First-principles data

| crystal | symmetry | case | experiment | method | remark | result |
|---|---|---|---|---|---|---|
| MnP-type platinum monosilicide | - | -1.5% (100) biaxial strain | unstrained PtSi (B31, Pnma): band gap 0 eV (a metal, no gap) | DFT-HSE06 | - | computed band gap 0.00 eV |
| Na3TeF | Pm-3m | - | - | DFT (LDA) | - | computed band gap 2.05 eV |
| Mg2Pb3S5 | R-3m | -1% [1-100] uniaxial strain | - | DFT (LDA) | doubtful: the gap is so narrow that the bands may be crossed or inverted | computed band gap 0.07 eV |
| W4SiC2P | P-6m2 | - | - | BEEF-vdW | - | density of states within about 0.2 eV of the Fermi level 0.565 states/eV per atom |
| PbGaAlSe4 | P4/nbm | - | - | optB88-vdW | - | computed band gap 1.01 eV |
| KTlS | P3m1 | - | - | DFT (LDA) | - | mean electron effective mass 0.26 electron masses |
| Ga5N2As3 | I-4m2 | - | - | DFT-r2SCAN | doubtful | lowest optical phonon at the zone centre (negative if imaginary) 64.48 cm⁻¹ |
| YbNi2Si2 | I4/mmm | - | - | DFT-PBEsol | - | density of states within about 0.2 eV of the Fermi level 0.588 states/eV per atom |
| Cd5S2Se3 | R3m | -1% (0001) biaxial strain | - | DFT-HSE06 | - | strain normal to the (0001) plane 0.841 % |
| 1T-stannic selenide | - | - | - | DFT (LDA) | - | lowest optical phonon at the zone centre (negative if imaginary) 127.8 cm⁻¹ |
| Rb2HfBr6 | I4/m | - | - | TASK | doubtful | mean electron effective mass 1.81 electron masses |
| Ag2IrNiCu2Al2 | P-4m2 | - | - | PET-OMat-S (machine-learned potential) | - | bulk modulus 141 GPa |
| Na4Sn2Se3STe2 | P1 | - | - | DFT-r2SCAN | doubtful | hole mass (harmonic mean over directions) 0.711 m_e |
| LaZr2Ir2 | I4/mmm | - | - | DFT-HSE06 | - | formation energy -0.88 eV per atom |
| Pd9AlIn2 | Immm | - | - | DFT-PBEsol | - | density of states within about 0.4 eV of the Fermi level 0.557 states/eV per atom; shear modulus (Hill average) 50.41 GPa; Young's modulus (Hill average) 138.2 GPa; highest zone-centre vibration of the computed cell 251.6 cm⁻¹; energy of mixing from Pd3In and Pd3Al in the I4/mmm structure 1.076 meV/atom; Poisson's ratio (Hill average) 0.370 |
| Pt3B | P6_322 | - | - | PET-OMAD-S (machine-learned potential) | - | elastic constant C44 42.90 GPa; Poisson's ratio (Hill average) 0.455; longitudinal speed of sound in a polycrystal 3.835 km/s; transverse speed of sound in a polycrystal 1.097 km/s; elastic Debye temperature 156.6 K |
| Pb4GeS3Se2 | I4mm | - | - | DFT-r2SCAN | without LO-TO splitting | highest zone-center phonon frequency 270 cm⁻¹ |
| Sc7GaN8 | P4/mmm | - | - | DFT (LDA) | doubtful: it includes the strain energy of another functional's geometry | formation energy -2.05 eV per atom |
| TaNbW6 | P4/mmm | - | - | DFT-HSE06 | - | computed band gap 0.00 eV |
| SnPtS2Se2 | P-3m1 | under biaxial strain of +2% in the (0001) plane, other dimensions fixed | - | rev-vdW-DF2 | - | density of states within about 0.2 eV of the Fermi level 0.165 states/eV per atom; energy relative to the unstrained cell 9.778 meV/atom; mean in-plane stress, positive in tension 3.316 GPa |
| TiNi2Si2 | I4/mmm | - | - | HSEsol | - | lowest optical phonon at the zone centre (negative if imaginary) 157.9 cm⁻¹ |
| SrPt2In2 | I4/mmm | - | - | PET-OMat-S (machine-learned potential) | - | elastic constant C44 21.77 GPa; Poisson's ratio (Hill average) 0.388; longitudinal speed of sound in a polycrystal 3.233 km/s; transverse speed of sound in a polycrystal 1.384 km/s; elastic Debye temperature 161.9 K |
| Zr2InN | R-3m | - | - | DFT-r2SCAN | without LO-TO splitting | highest zone-center phonon frequency 508 cm⁻¹ |
| AuRhSe2 | R-3m | - | - | DFT-r2SCAN | - | mean electron effective mass 0.28 electron masses |
| RuAl5 | P4/mmm | - | - | rMS-RPBEl | - | density of states within about 0.2 eV of the Fermi level 0.302 states/eV per atom |
| Ga2B3As3Sb2 | Imm2 | at 16 gigapascals | - | HSE12s | - | computed band gap 0.00 eV |
| MnGa4 | Im-3m | +1% (001) biaxial strain | unstrained MnGa4 (Im-3m): band gap 0 eV (a metal, no gap) | HISS | - | computed band gap 0.00 eV |
| PbCaS2 | R-3m | - | - | DFT-PBEsol | without LO-TO splitting | highest zone-center phonon frequency 250 cm⁻¹ |
| MgCd7SSe7 | P3m1 | - | - | DFT-r2SCAN | without LO-TO splitting | highest zone-center phonon frequency 305 cm⁻¹ |
| BaSrPd2Si2Ge4 | Amm2 | - | - | TPSS | doubtful: it includes the strain energy of another functional's geometry | formation energy -0.56 eV per atom |
| MoPt2-type VPt2 | - | - | - | HSEsol | - | lowest optical phonon at the zone centre (negative if imaginary) 114.4 cm⁻¹ |
| K2Ga2GeO6 | C2/m | at 9 gigapascals | - | DFT-PBEsol | without LO-TO splitting | highest zone-center phonon frequency 625 cm⁻¹ |